Within MACE-MPA-0 (machine-learned potential), ZnAgZr₄ in P4/mmm is found to have a bulk modulus K of 100 GPa.
GeSn2C3 in P3m1 was studied in r²SCAN-L, where its mh* (harmonic average over directions) equals 0.295 m0.
When TlCuSe2 (I-42d) is measured, the formation enthalpy is -97.91 kJ/mol, or -0.2537 eV/atom (298 K, EMF). TlCuSe₂ in I-42d was studied in optB88-vdW (remark: doubtful: it includes the strain energy of another functional's geometry), where its ΔEf equals -0.16 eV/atom.
Within DFT-PBEsol, HfTaNb2N4 in P4mm is found to have an electronic density of states near the Fermi level (within about 0.2 eV) of 0.418 states/eV per atom, a shear modulus (VRH average) of 154.8 GPa, a Young's modulus E in the Hill approximation of 400.3 GPa, a single-crystal elastic constant C11 of 545.2 GPa, a single-crystal elastic constant C12 of 284.9 GPa and a single-crystal elastic constant C13 of 163.8 GPa.
Within EAM (force field), Co₄Al₃Ti in Im-3m is found to have a max. Γ phonon freq. (computed cell) of 339.2 cm⁻¹ and a mixing energy relative to TiCo and AlCo in the Pm-3m structure of 9.200 meV/atom.
Within DFT-PBEsol, Be₄CsP₃ in P4/mmm (under uniaxial strain of +2% in the [100] direction) is found to have a lowest zone-centre optic mode frequency (negative when imaginary) of 71.71 cm⁻¹.
Sn₄GeSe₅ in I4 was studied in WC (remark: doubtful: it includes the strain energy of another functional's geometry), where its ΔEf equals -0.45 eV/atom.
Within TM, Mn4Rh4BiSb3 in P-43m is found to have an electronic density of states near the Fermi level (within about 0.4 eV) of 0.630 states/eV per atom, a degree of spin polarisation around EF of 10.44 % and a maximum local spin moment of 3.653 Bohr magnetons.
RuLaSrBaO₆ in R3 was studied in PBEsol+DMFT (remark: not the ground state), where its largest long-lived d-shell local moment in the paramagnetic state equals 2.401 Bohr magnetons and its largest instantaneous d-shell moment m_inst equals 2.710 Bohr magnetons.
Measurements on HgO (Pnma) find a band gap of 2.19 eV (photoconductivity). HgO in R3m was studied in CAM-B3LYP, where its theoretical energy band gap equals 1.85 eV.
Hg₄S₂SeTe in P-4m2 was studied in DFT-r2SCAN (remark: without LO-TO splitting), where its highest phonon wavenumber at q = 0 (without LO–TO splitting) equals 235 cm⁻¹.
Zn₂RuY₃ in P4/mmm was studied in HISS (remark: without LO-TO splitting), where its highest phonon wavenumber at q = 0 (without LO–TO splitting) equals 203 cm⁻¹.
Within SevenNet-l3i5 (machine-learned potential), Bi₂TiZr₃P₂ in P3m1 (remark: without LO-TO splitting) is found to have a highest phonon wavenumber at q = 0 (without LO–TO splitting) of 380 cm⁻¹.
Within DFT-r2SCAN, AlZn₃ in C2/m ((010) plane strained biaxially by +2%, remaining dimensions unchanged) is found to have an electronic density of states near the Fermi level (within about 0.2 eV) of 0.281 states/eV per atom, a mean Fermi speed of 13.90 10⁵ m/s and a mean in-plane stress σ∥ (positive = tensile) of 3.903 GPa.
When unstrained Si (4-layer polytype, P63/mmc) is measured, the highest zone-centre phonon is 516 cm⁻¹ (powder, Raman at room temperature). hexagonal diamond Si in P63/mmc (+0.75% biaxial strain in the (0001) plane) was studied in DFT-PBEsol (remark: without LO-TO splitting), where its highest phonon wavenumber at q = 0 (without LO–TO splitting) equals 499 cm⁻¹.
Mg₄CdSTe₄ in Imm2 was studied in SG4, where its theoretical energy band gap equals 1.60 eV.
LaLiTe₂ in P3m1 was studied in DFT-r2SCAN, where its ΔEf equals -1.61 eV/atom.
Within DFT-PBEsol, AuRb₂Br in R-3m is found to have a volume per atom of 40.4 Å3/atom.
Within DFT-HSE06, Sn₃Zn₈GeO₁₆ in Cm is found to have a volume per atom of 11.4 Å3/atom.
Within rVV10, Bi4SeTe5 in R-3m (remark: without LO-TO splitting) is found to have a highest phonon wavenumber at q = 0 (without LO–TO splitting) of 139 cm⁻¹.
Al₄CO₄ (aluminum tetraoxycarbide) in Cmc2₁ (under uniaxial strain of -1% in the [010] direction) was studied in PET-MAD-S 1.6 (machine-learned potential), where its strain energy per atom equals 0.488 meV/atom and its uniaxial stress (+ tensile, − compressive) equals -1.249 GPa.
Ga₃InPt₄Ge₄ in P-43m was studied in MACE-MPA-0 (machine-learned potential) (remark: without LO-TO splitting), where its highest phonon wavenumber at q = 0 (without LO–TO splitting) equals 190 cm⁻¹.
Within GAM, CsO in Cmce (+2.25% uniaxial strain along [010]) is found to have a strain energy per atom of 1.056 meV/atom and a uniaxial stress (+ tensile, − compressive) of 0.604 GPa.
Within DFT-PBEsol, LiCN in Pmmn is found to have a theoretical energy band gap of 3.70 eV.